Hf₄NbN₅ (R3̄m, no. 166) / PET-OMAD-S (machine-learned potential) / volume: 11.2 Å³/atom
SnGeSi2O8 (Pm), +0.8% uniaxial strain along [001] / rigid-ion Morse (force field) / volume: 9.5 Å³/atom
Ga2PSb (P3m1), on the lattice of In2PSb / DFT-PBEsol / electronic density of states near the Fermi level (within about 0.2 eV): 0.094 states/eV per atom
Li₂BiNbS₆ (R3̄, no. 148) / DFT-PBE / volume: 22.1 Å³/atom
CdI2-type platinum(IV) selenide, uniaxial strain ε = +2.4% along [11̄00] / PBE+D3(BJ) (remark: without LO-TO splitting) / highest Γ-point phonon frequency: 214 1/cm
Al3P2As (P3m1), -0.75% uniaxial strain along [0001] / DFT-PBEsol / elastic strain energy: 0.539 meV atom⁻¹ / σ_uniaxial (tensile > 0): -1.042 GPa
hawleyite (cadmium(II) sulfide) / MACE-MPA-0 (machine-learned potential) (remark: without LO-TO splitting) / highest Γ-point phonon frequency: 207 1/cm; vs expt.: CdS (F-43m): highest zone-centre phonon 246 cm⁻¹ (film, 4.1 nm, 100 K, in situ resonant Raman)
MoSSe, nanosheet, in the unit cell of GeSSe / PW91 (remark: without LO-TO splitting) / highest Γ-point phonon frequency: 306 1/cm
Ge₂ZrTiO₆ (P4/mmm, no. 123) / MACE-MPA-0 (machine-learned potential) / lowest zone-center optical phonon frequency (negative if imaginary): -265.4 1/cm
W₄Mo₃ (Fmmm, no. 69), biaxial ε∥ = -0.5%, (001) plane / PET-OMat-S (machine-learned potential) / volume: 15.9 Å³/atom
stannite copper cadmium tin sulphide / PBE+D3(BJ)+SOC / theoretical band gap: 0.00 eV; vs expt.: band gap 1.41 eV
aluminium nitride (AlN), biaxial ε∥ = +1%, (0001) plane / DFT-r2SCAN / out-of-plane strain normal to (0001): -0.560 %
PbGe₅ (C2/m, no. 12), uniaxial strain ε = +3% along [100] / DFT-PBEsol (remark: doubtful) / elastic strain energy: 5.502 meV atom⁻¹
SiGa (I4̄m2, no. 119) / LDA+SOC / theoretical band gap: 0.00 eV
lutetium scandium oxide (LuScO₃) (P3m1, no. 156) / MACE-MPA-0 (machine-learned potential) (remark: without LO-TO splitting) / highest Γ-point phonon frequency: 519 1/cm
ZrPCl (P4̄m2, no. 115) / vdW-DF-cx / directionally averaged hole effective mass (harmonic mean): 1.049 mₑ
carborundum (SiC) (P6₃mc, no. 186), biaxial ε∥ = -0.5%, (0001) plane / PET-OMat-S (machine-learned potential) / volume: 10.4 Å³/atom; vs expt.: unstrained SiC (R3m): volume 10.36 Å³/atom (diffraction)
Co₃PdSi₈ (C2/m, no. 12) / DFT-PBEsol / theoretical density: 5.337 g cm⁻³ / average distance from each atom to its closest neighbor: 2.299 Å / lattice constant a: 12.61 Å / unit cell dimension b: 3.785 Å / lattice constant c: 6.689 Å / lattice parameter β (conventional cell): 98.23 degrees
In4AlP5 (Imm2) / DFT-PBEsol / theoretical band gap: 0.86 eV; vs expt.: Al0.2In0.8P (P63mc): band gap 1.8 eV (nanostructure, 300 K, broad cathodoluminescence peak assigned to the shell)
Ge₇SeTe₆ (R3, no. 146), biaxial ε∥ = -2.4%, (0001) plane / DFT-PBEsol / elastic strain energy: 9.450 meV atom⁻¹ / mean in-plane stress σ∥ (positive = tensile): -2.495 GPa
AgCu₂Sb (F4̄3m, no. 216), 6 GPa / DFT (LDA) / electronic density of states near the Fermi level (within about 0.2 eV): 0.322 states/eV per atom / avg. Fermi velocity vF: 6.255 10⁵ m/s
alpha-Ga₄GeO₈ (C2/m, no. 12), [010]–[001] shear strain: +4.5% / HSE06@PBE / theoretical smallest direct gap: 4.091 eV
La₂RuAlO₆ (I4/m, no. 87), biaxial ε∥ = +1.5%, (001) plane / MACE-MPA-0 (machine-learned potential) / elastic strain energy: 4.241 meV atom⁻¹ / mean in-plane stress σ∥ (positive = tensile): 3.696 GPa
Cu3Au-type HfIr₃ / DFT-PBE (remark: doubtful) / electronic density of states near the Fermi level (within about 0.2 eV): 0.721 states/eV per atom